{"compound": "SnPd2Y", "space_group": "No. 225", "method": "r²SCAN", "average volume per atom [A^3/atom]": 19.2, "measured": "volume = 18.81 Å³/atom (diffraction)"}
{"compound": "Mg13Sr5N12", "space_group": "No. 189", "system": "spin-unpolarized", "method": "r2SCAN+rVV10", "average volume per atom [A^3/atom]": 13.8}
{"compound": "In3Mg2Li", "space_group": "No. 51", "method": "r²SCAN", "average volume per atom [A^3/atom]": 21.8}
{"compound": "Sr3Ir4Sn4", "space_group": "I-43m", "method": "r²SCAN", "average volume per atom [A^3/atom]": 24.3}
{"compound": "K2MoO3(TeO3)", "space_group": "R3m", "method": "r²SCAN", "average volume per atom [A^3/atom]": 15.5}
{"compound": "IrCaRbH6", "space_group": "No. 186", "method": "r²SCAN", "average volume per atom [A^3/atom]": 13.9}
{"compound": "spinel-type BeP2N4", "method": "HSE", "average volume per atom [A^3/atom]": 7.5}
{"compound": "CuNa2CsO2", "space_group": "No. 58", "method": "r²SCAN", "average volume per atom [A^3/atom]": 18.8}
{"compound": "Mo3Te2O15", "space_group": "No. 9", "method": "r²SCAN", "average volume per atom [A^3/atom]": 12.2}
{"compound": "1T-TiS2", "space_group": "P-3m1", "method": "r2SCAN+D4", "average volume per atom [A^3/atom]": 19.5, "measured": "volume = 19.14 Å³/atom (diffraction)"}
{"compound": "MoRuP", "space_group": "Pnma", "method": "r²SCAN", "average volume per atom [A^3/atom]": 13.5}
{"compound": "HfPr3Sb5", "space_group": "No. 193", "method": "r2SCAN+rVV10", "average volume per atom [A^3/atom]": 27.6}
{"compound": "matteuccite (NaHSO4·H2O)", "method": "r²SCAN", "average volume per atom [A^3/atom]": 10.7, "measured": "volume = 10.83 Å³/atom (diffraction)"}
{"compound": "Cs2Al[B(OH)4](OH)4", "space_group": "P42/n", "method": "r²SCAN", "average volume per atom [A^3/atom]": 11.9}
{"compound": "ReWTe2", "space_group": "No. 6", "method": "r2SCAN+rVV10", "average volume per atom [A^3/atom]": 26.9}
{"compound": "Ga6Ca5Te2", "space_group": "No. 166", "method": "r²SCAN", "average volume per atom [A^3/atom]": 25.6}